Simulation summary

According to SevenNet-0 (machine-learned potential), Ag3Al5 in P3m1 has a shear modulus (Hill average) of 18.08 GPa, a Young's modulus (Hill average) of 50.69 GPa, an elastic constant C11 of 96.71 GPa, an elastic constant C12 of 71.30 GPa, an elastic constant C13 of 79.46 GPa and an elastic constant C33 of 146.0 GPa.
At the MACE-MPA-0 (machine-learned potential) level, Zn4Ag8La in I4/mmm, #139 shows a shear modulus (Hill average) of 18.59 GPa, a Young's modulus (Hill average) of 51.56 GPa, an elastic constant C11 of 124.5 GPa, an elastic constant C12 of 53.65 GPa, an elastic constant C13 of 51.10 GPa and an elastic constant C33 of 122.3 GPa.
According to DFT-PBEsol, AlSc2LaO6 in R3, #146 has a shear modulus (Hill average) of 88.66 GPa, a Young's modulus (Hill average) of 227.7 GPa, an elastic constant C11 of 329.5 GPa, an elastic constant C12 of 130.5 GPa, an elastic constant C13 of 104.7 GPa and an elastic constant C33 of 258.2 GPa.
At the MACE-MPA-0 (machine-learned potential) level, TiMgO3 in P-1, #2 shows a shear modulus (Hill average) of 35.87 GPa, a Young's modulus (Hill average) of 93.29 GPa, a Poisson's ratio (Hill average) of 0.300, a longitudinal speed of sound in a polycrystal of 6.812 km/s, a transverse speed of sound in a polycrystal of 3.639 km/s and an elastic Debye temperature of 493.7 K. Measurements on TiMgO3 (R-3) find a Debye temperature of 687 K (from elastic constants, from the density and sound velocities measured by Liebermann). Measurements on TiMgO3 (ilmenite structure, R-3) find a longitudinal speed of sound of 8.38 km/s (polycrystal) and a transverse speed of sound of 4.49 km/s (polycrystal).